Calculated properties

Crystal & Symmetry & Case & lab value & Theory & Volume [Å³/atom] \\
\hline
ordered Hf$_{0.125}$Zr$_{0.875}$N & I4/mmm, tetragonal & uniaxial strain ε = -1% along [100] & - & GGA-PBE & 12.0 \\
MoWSSe$_{3}$ & P3m1, trigonal & uniaxial strain ε = +1.5% along [0001] & - & rev-vdW-DF2 & 20.1 \\
Sc2InN3 & P-3m1 & -2% uniaxial strain along [0001] & - & CHGNet 0.3.0+D3(BJ) (machine-learned potential) & 11.5 \\
LaCeBr$_{6}$ & P$\bar{6}$, hexagonal & uniaxial strain ε = -1.5% along [0001] & - & GGA-PBE & 32.1 \\
ZrSn$_{2}$N$_{4}$ & R3m, rhombohedral & - & - & GGA-PBEsol & 13.3 \\
A15 Nb3Si & Pm-3n & - & Nb3Si (Pm-3m): volume = 18.79 Å³/atom (diffraction) & GGA-PBEsol & 16.2 \\
Cd$_{5}$ZnS$_{5}$Se & P2, monoclinic & uniaxial strain ε = +1.5% along [001] & - & Stillinger-Weber (force field) & 24.6 \\
BaSrNb2O6 & Fm-3m & - & - & r²SCAN & 13.5 \\
pre-perovskite PbTiO3 & I4/m & +1.2% biaxial strain in the (001) plane & unstrained PbTiO3 (I4/m): volume = 14.65 Å³/atom (293 K, diffraction) & GGA-PBEsol & 14.7 \\
ZrGeO$_{4}$ (zirconium germanate) & P$\bar{4}$m2, tetragonal & - & ZrGeO4 (I41/a): volume = 10.41 Å³/atom (diffraction) & DFT-LDA & 10.3 \\
Ti2Ni2GeSi3 & Pm & -2% uniaxial strain along [100] & - & MACE-MPA-0 (machine-learned potential) & 13.9 \\
LiLaVAs$_{2}$ & Pmmm, orthorhombic & spin-unpolarized & - & GGA-PBEsol & 18.6 \\